Calculated properties

Q: What does DFT (PBEsol) give for a two-dimensional crystal of TaSnTe2Se2 (remark: doubtful)?
A: The work function φ is 5.20 eV.

Q: What does DFT (PBE) give for zinc-blende boron nitride?
A: The cell volume per atom is 6.0 Å3/atom.
In the lab, it shows a volume of 5.91 Å³/atom (diffraction).

Q: What does DFT (PBE) give for Ga substituting for Pt in PtHgSn (F-43m) (1 in 8)?
A: The DOS near EF (about ±0.4 eV) is 0.389 states/eV per atom.

Q: What does DFT (r2SCAN) give for a lutetium dopant on a scandium site in C15 ScNi2 (1 of 8 replaced) (remark: doubtful: it includes the strain energy of another functional's geometry)?
A: The substitutional energy is 0.11 eV.

Task: estimate the r²SCAN+rVV10 result for Hf2Cd (I4/mmm).
Answer: formation energy from the elements -0.10 eV atom⁻¹

Task: estimate the DFT (PBEsol) result for the (110) surface of Sc3InAlN5 (I4mm) (4.5 Å film).
Answer: calculated electronic band gap 0.69 eV

Task: estimate the revPBE result for double perovskite Ba2CaOsO6(110) surface (slab thickness = 11.9 Å).
Answer: DOS near EF (about ±0.2 eV) 0.299 states/eV per atom, spin polarization near the Fermi level 88.76 % and largest local magnetic moment (spin contribution) 1.512 μB

Task: estimate the MACE-MPA-0 (machine-learned potential) result for Ti substituting for Y in NaYF4 (R-3m) (1 in 4).
Answer: substitutional energy 3.40 eV